rhombohedral elemental bismuth
functional: PW91
remark: doubtful: the k-mesh, or the interpolation on it, may be too coarse
electronic DOS in a window of about ±0.2 eV centered on the Fermi energy: 0.054 states/eV per atom

GeSe2, sheet
functional: PBE
E_vac − EF: 5.64 eV

ordered W0.5Mo0.5N (P6_3/mmc, hexagonal), (0001) plane strained biaxially by +3%, remaining dimensions unchanged
functional: vdW-DF-cx
electronic DOS in a window of about ±0.2 eV centered on the Fermi energy: 0.396 states/eV per atom

CuPt-type In0.5Ga0.5P, (0001) biaxial strain, ε = -1.5%
functional: MACE-MPA-0 (machine-learned potential)
minimum optical phonon frequency ω_min at the Γ point (imaginary modes negative): 66.80 cm⁻¹

Ni8As6BiSb (Fmm2)
functional: SevenNet-l3i5 (machine-learned potential)
mean atomic volume: 15.6 Å^3/atom

magnesium telluride (MgTe) (Fm-3m, cubic), relaxed from the rocksalt structure
functional: PET-MAD-S 1.6+D3(BJ) (machine-learned potential)
bulk modulus B0: 47 GPa

HfTi2Ni2Si3 (Pm, monoclinic)
functional: PET-OMat-S (machine-learned potential)
bulk modulus B0: 125 GPa

ordered Mg0.125Zn0.875O (R3m, rhombohedral), (10-10) biaxial strain, ε = -0.5%
functional: PET-OMAD-S (machine-learned potential)
strain energy: 0.323 meV per atom
average in-plane stress (tensile positive): -0.891 GPa

Ba2ZrSnO6 (P4/mmm, tetragonal)
functional: LDA
mean atomic volume: 14.0 Å^3/atom

ordered AlP0.5As0.5 (P3m1, trigonal), (0001) biaxial strain, ε = -2%
functional: LDA
lattice parameter a: 3.833 Å
c-axis length: 19.37 Å
ρ_calc: 3.232 g/cc
mean nearest-neighbor separation: 2.361 Å
shortest Al–X distance (X in the first shell): 2.348 Å
longest Al–X distance (X = first-shell neighbor): 2.428 Å

Ba2CaAs2 (Cmc2_1, orthorhombic), (001) plane strained biaxially by +3.6%, remaining dimensions unchanged
functional: HSE06@PBE
computed VBM–CBM gap: 1.72 eV

Pb2ZrSnO6 (P4/mmm, tetragonal), same cell size and shape as Pb2TiSnO6
functional: r2SCANh
computed direct gap Eg,dir: 3.642 eV

Ca2SrIrO6 (Fm-3m, cubic)
functional: PBEsol
ρ_calc: 5.179 g/cc
mean nearest-neighbor separation: 2.152 Å
lattice parameter a: 8.363 Å
average nearest-neighbor distance at the 12-coordinate Ca site: 2.963 Å

ordered Cd0.5Zn0.5O (R3m, rhombohedral), at a pressure of 8 GPa
functional: PBEsol
computed VBM–CBM gap: 0.00 eV

platinum monosilicide (PtSi) (F-43m, cubic)
functional: PBE
bulk modulus B0: 123 GPa

ordered Ta0.5Nb0.5GeSi (Cm, monoclinic)
functional: PBEsol
average nearest-neighbor distance at the 10-coordinate Nb site: 2.727 Å

niobium diarsenide (NbAs2) (C2/m, monoclinic), initialized in the C2 phase
functional: PBEsol
shortest interatomic distance involving Nb: 2.648 Å

Cd2Bi2O7 (Fd-3m)
functional: PBE+D3
electronic DOS in a window of about ±0.4 eV centered on the Fermi energy: 0.115 states/eV per atom

Ga6PAs2Sb3 (Pm, monoclinic), [010] axis strained uniaxially by +0.5%
functional: PBEsol
lattice parameter a: 7.154 Å
lattice constant b: 4.166 Å
c-axis length: 10.13 Å
ρ_calc: 5.304 g/cc
mean nearest-neighbor separation: 2.472 Å
shortest P–X distance (X in the first shell): 2.349 Å

indium(II) telluride (InTe) (R3m, rhombohedral), (0001) biaxial strain, ε = -1.2%
functional: PBE+D3(BJ)
strain energy: 2.310 meV per atom
average in-plane stress (tensile positive): -0.757 GPa

ordered Zr0.5Ti0.5Si (Pmmm, orthorhombic)
functional: PBEsol
remark: without LO-TO splitting
highest Γ-point phonon frequency: 374 cm⁻¹

ThCo2Sn2 (P4/nmm, tetragonal), ferromagnetically ordered
functional: PBEsol
electronic DOS in a window of about ±0.2 eV centered on the Fermi energy: 0.889 states/eV per atom
spin polarisation in the vicinity of the Fermi level: 2.57 %
maximum site-projected spin moment: 0.668 μB

Sn4S5Se3 (Cm)
functional: mBJ
computed direct gap Eg,dir: 1.240 eV
lab value: SnS1.25Se0.75 (alloy, P-3m1): optical gap = 1.71 eV (300 K, piezoreflectance)

Re2O4Cl5 (P1, triclinic), (001) biaxial strain, ε = +0.75%
functional: r2SCAN+rVV10
remark: doubtful
electron effective mass m*: 4.35 m_e

HfZr2S6, 2D form, +1.5% in-plane uniaxial strain perpendicular to the shortest lattice vector
functional: HSE06@PBE
computed direct gap Eg,dir: 2.266 eV

TiNbSe4 (R-3m)
functional: PBEsol
ρ_calc: 6.712 g/cc
mean nearest-neighbor separation: 2.582 Å
lattice parameter a: 4.779 Å
c-axis length: 17.14 Å
average nearest-neighbor distance at the 4-coordinate Se site: 2.725 Å

TiSiC2 (P6_3mc, hexagonal), at a pressure of 12 GPa
functional: CHGNet 0.3.0 (machine-learned potential)
mean atomic volume: 10.8 Å^3/atom

SiGe11 (P3m1, trigonal), [11-20] axis strained uniaxially by -1.5%
functional: PBE
computed VBM–CBM gap: 0.00 eV

SiGe (P-3m1), +1.2% biaxial strain in the (0001) plane
functional: GFN1-xTB (tight binding)
mean atomic volume: 23.5 Å^3/atom

InAlAsBi (Pmm2), -3% biaxial strain in the (100) plane
functional: PBEsol
mean atomic volume: 28.7 Å^3/atom

KH2PO3Te (Cm, monoclinic)
functional: r²SCAN
computed VBM–CBM gap: 3.54 eV

wurtzite gallium(III) nitride (P6_3mc, hexagonal), [1-100] axis strained uniaxially by -1%
functional: PBE
remark: without LO-TO splitting
highest Γ-point phonon frequency: 656 cm⁻¹
lab value: unstrained GaN (P63mc): highest zone-centre phonon = 692 cm⁻¹ (300 K, inelastic x-ray scattering)